Simulation summary

Formula; Symmetry; System; Functional; Volume [Å^3/atom]; experiment
C6Ca2P; R-3m; -; r2SCAN+rVV10; 13.7; -
cesium sodium technetium bromide (Cs2NaTcBr6); Fm-3m; -; r2SCAN+rVV10; 31.7; -
SrSiF6; P4/mnc; -; DFT (PBE); 17.4; -
sodium yttrium selenide (NaYSe2); P2/m; -; DFT (r2SCAN); 25.0; -
radium strontium hafnium oxide (RaSrHf2O6); P42/mcm; -; DFT (r2SCAN); 14.5; -
Ce2(CN2)N2; C2/m; no spin; r2SCAN+rVV10; 14.1; -
scandium molybdenum nitride (ScMoN2); P63/mmc; -; DFT (r2SCAN); 10.4; -
sodium platinum beryllium arsenide (NaPt4Be2As2); P4/mmm; -; r2SCAN+rVV10; 16.3; -
AsRhTe; P213; -; r2SCAN+rVV10; 19.7; -
Rh3Sn; P63/mmc; -; DFT (PBE); 15.5; -
TmNi4In; F-43m; -; DFT (PBE); 14.4; volume 14.25 Å³/atom (diffraction)
SrRu2Si2; Fddd; -; DFT (r2SCAN); 19.3; -